Calculated properties

When CdI2-type VTe$_2$ is calculated with HSEsol, the calculated band gap is 0.00 eV. When Cu$_3$VSe$_2$Te$_2$ [Cmm2] (ordered variant in Cmm2) is calculated with SCAN+rVV10, the calculated band gap is 0.69 eV. When MgVN2 [P63/mmc] is calculated with MS2, the calculated band gap is 0.00 eV. We ran HSE06@PBE on cubic Ba$_2$BiTaO$_6$ and found that its calculated band gap is 3.79 eV. In the lab, Ba2BiTaO6 (R-3) shows a band gap of 3.2 eV (film, 40 nm, optical absorption). We ran HSE06 on K$_2$Na$_2$PoTe [P4/nmm] and found that its calculated band gap is 2.16 eV. When Ga4P3Bi [I-42m] is calculated with HSE06, the calculated band gap is 1.29 eV. When MoAs$_2$ [Cmc2$_1$] (at 12 gigapascals) is calculated with HSE06, the calculated band gap is 0.00 eV. As measured, MoAs2 (C2/m) at ambient pressure has a band gap of 0 eV (a metal, no gap). When HoPo [I4/mmm] (+1% (001) biaxial strain) is calculated with HSE03, the calculated band gap is 0.00 eV. When Mg$_{12}$Zn$_2$In$_3$Ga [P$\bar{6}$] is calculated with HSE06, the calculated band gap is 0.00 eV. When Cd$_2$Hg$_2$SeTe$_3$ [P3m1] is calculated with PBE0-1/3, the calculated band gap is 1.09 eV. When MgIn$_2$GeN$_4$ [Pmm2] is calculated with LDA, the calculated band gap is 0.00 eV. We ran r2SCAN0 on chalcopyrite ZnGeAs$_2$ and found that its calculated band gap is 1.77 eV. Experiment gives it a band gap of 1.15 eV. When PbHgSe$_2$ [C2/m] is calculated with HSE06, the calculated band gap is 0.00 eV. We ran r²SCAN on Ti$_3$Co$_{13}$ [P$\bar{6}$m2] (at 16 gigapascals) (remark: doubtful) and found that its calculated band gap is 0.00 eV. When YScSb [P4/nmm] is calculated with HSE06, the calculated band gap is 0.00 eV. When Ag3AuIn5Sn3 [Cm] is calculated with HSE03, the calculated band gap is 0.00 eV. We ran r2SCAN+SOC on Ti$_2$GeN [P6$_3$/mmc] and found that its calculated band gap is 0.00 eV. We ran HSE06 on SnTe$_3$ [Pmmn] and found that its calculated band gap is 0.00 eV. We ran AM05 on monoclinic RbCN (at 0.5 gigapascals) and found that its calculated band gap is 5.16 eV. We ran revPBE0 on TiMnRhGe [F$\bar{4}$3m] and found that its calculated band gap is 1.72 eV. When Sr$_3$ZrTi$_2$O$_9$ [P$\bar{3}$m1] (using the Ba$_3$ZrTi$_2$O$_9$ cell parameters) is calculated with r²SCAN, the calculated band gap is 2.54 eV. We ran rVV10 on C$_4$Br$_4$S$_3$ [P$\bar{1}$] (+1.5% (010) biaxial strain) and found that its calculated band gap is 1.03 eV. When TiRuNiSi$_3$ [R3m] (using the WRuNiSi$_3$ cell parameters) is calculated with GGA-PBEsol, the calculated band gap is 0.00 eV. We ran TPSSh on C$_6$H$_{12}$N$_4$O$_8$Si [P$\bar{1}$] and found that its calculated band gap is 4.43 eV. When InGaSTe [R3m] is calculated with r2SCAN+rVV10, the calculated band gap is 0.98 eV. We ran HSE06 on Ca2Nb2SnGe [Cmcm] (+0.5% uniaxial strain along [010]) and found that its calculated band gap is 0.00 eV. We ran QSGW on COSe [R3m] (using the COS cell parameters) and found that its calculated band gap is 7.71 eV. When Mg$_3$CdTi$_4$N$_8$ [P1] is calculated with DD-r2SCANH, the calculated band gap is 3.47 eV. We ran r²SCAN on Si$_2$C$_3$ [C2/m] (-1% [100] uniaxial strain) and found that its calculated band gap is 1.21 eV. We ran DD-r2SCANH on CS$_2$ [P4$_2$/mnm] (at 3 gigapascals) and found that its calculated band gap is 4.00 eV. When PbGeSeO$_6$ [P312] (+1.5% [0001] uniaxial strain) is calculated with GGA-PBEsol, the calculated band gap is 1.66 eV. When Zn$_3$Ga$_3$Si$_2$TaO$_{14}$ [P321] is calculated with PBE0, the calculated band gap is 5.17 eV.